Simulation summary

formula & symmetry & case & theory & remark & result & experimental value \\
\hline
corundum-type gallium oxide & - & +1.5% biaxial strain in the (0001) plane & GFN1-xTB (tight binding) & - & energy relative to the unstrained cell 4.288 meV/atom; mean in-plane stress, positive in tension 4.266 GPa & - \\
rhombohedral Nb$_3$Mo$_3$PtAl & R3 & -1% uniaxial strain along [0001] & PET-OMAD-S (machine-learned potential) & - & energy relative to the unstrained cell 1.067 meV/atom; uniaxial stress, positive in tension -2.123 GPa & - \\
wurtzite boron phosphide & - & - & DFT (PBE) & - & bulk modulus 162 GPa & BP (cubic, F-43m): bulk modulus = 165 GPa \\
trigonal NbMoN$_2$ & P$\bar{3}$m1 & +3% biaxial strain in the (0001) plane, other dimensions held & revPBE & - & density of states within about 0.2 eV of the Fermi level 0.486 states/eV per atom & - \\
tetragonal Ba$_2$GaSbO$_6$ & P4/mmm & - & DFT (r2SCAN) & without LO-TO splitting & highest zone-center phonon frequency 655 cm⁻¹ & - \\
monoclinic SnSi$_2$CGe$_2$ & Cm & +1.12% shear strain between [001] and [010] & DFT (PBE) & - & mean distance to the nearest neighbour 2.149 Å; shortest distance from Sn to its first shell of neighbours 2.259 Å; longest distance from Sn to its first shell of neighbours 2.259 Å & - \\
Mg5Zn2O7 & R-3m & - & DFT (PBEsol) & - & lattice constant a 2.994 Å; lattice constant c 51.15 Å; density 4.571 g/cm³; mean distance to the nearest neighbour 2.107 Å; shortest distance from Mg to its first shell of neighbours 2.095 Å; longest distance from Mg to its first shell of neighbours 2.112 Å & - \\
hexagonal ReSTe & P6$_3$mc & - & PBE+D3(BJ) & - & lowest optical phonon at the zone centre (negative if imaginary) 24.14 cm⁻¹ & - \\
Ge3As4 & P-43m & - & DFT (PBE) & - & theoretical band gap 0.17 eV & - \\
orthorhombic GeSi$_3$ & Fmm2 & +2% biaxial strain in the (100) plane, other dimensions held & DFT (LDA) & - & energy relative to the unstrained cell 10.05 meV/atom; mean in-plane stress, positive in tension 3.650 GPa & - \\
tetragonal RuCoAl$_2$ & P4/mmm & - & DFT (PBEsol) & - & volume 12.4 Å³ per atom & - \\
Hf2GeO6 & Immm & - & GW (G0W0 from PBEsol) & - & theoretical smallest direct gap 2.187 eV & - \\
cubic InGa$_3$Sb$_4$ & P$\bar{4}$3m & - & DFT (PBE) & - & formation energy -0.14 eV per atom & - \\
trigonal HfTiS$_4$ & P$\bar{3}$m1 & -2% biaxial strain in the (0001) plane & r2SCAN+D3(BJ) & - & lowest optical phonon at the zone centre (negative if imaginary) 31.41 cm⁻¹ & - \\
moissanite-6H (silicon carbide) & - & +1.5% biaxial strain in the (0001) plane & GFN1-xTB (tight binding) & - & hole mass (harmonic mean over directions) 0.736 m_e; energy relative to the unstrained cell 7.586 meV/atom; mean in-plane stress, positive in tension 7.007 GPa & unstrained SiC (6H, P63mc): hole mass = 1 m_e \\
trigonal YGa$_2$N$_3$ & P3m1 & - & PET-OMat-S (machine-learned potential) & doubtful: the cell is unstable against strain in DFT & elastic constant C44 16.79 GPa; Poisson's ratio (Hill average) 0.349 & - \\
Zn2Cd3Sn3O8 & C2 & - & PBE+D3 & doubtful: it includes the strain energy of another functional's geometry & formation energy -1.18 eV per atom & - \\
tetragonal tungsten triselenide & P4/ncc & - & PET-MAD-S 1.6 (machine-learned potential) & - & volume 28.4 Å³ per atom & - \\
tetragonal LaBiAl$_2$O$_6$ & I$\bar{4}$2m & -1.5% uniaxial strain along [001] & DFT (r2SCAN) & - & volume 10.7 Å³ per atom & - \\
cubic GeSiO$_4$ & F$\bar{4}$3m & at 5 GPa & DFT (r2SCAN) & doubtful & hole mass (harmonic mean over directions) 1.969 m_e & - \\
monoclinic Zr$_3$TaS$_8$ & P2/m & on the lattice of Zr3TaSe8 & r2SCAN+D3(BJ) & doubtful: the average over energy may be far from the value at the Fermi level itself, and can even change the other way & density of states within about 0.4 eV of the Fermi level 0.311 states/eV per atom & - \\
monoclinic InGaScAlO$_6$ & Cm & -1.2% biaxial strain in the (001) plane & DFT (r2SCAN) & - & theoretical smallest direct gap 3.846 eV & - \\
rhombohedral Nb$_7$Co$_6$ & R$\bar{3}$m & +3% biaxial strain in the (0001) plane & PET-MAD-S 1.6 (machine-learned potential) & - & volume 14.7 Å³ per atom & - \\
rock-salt YN & Fm-3m & - & DFT (PBEsol) & - & volume 14.3 Å³ per atom & volume = 14.50 Å³/atom (diffraction) \\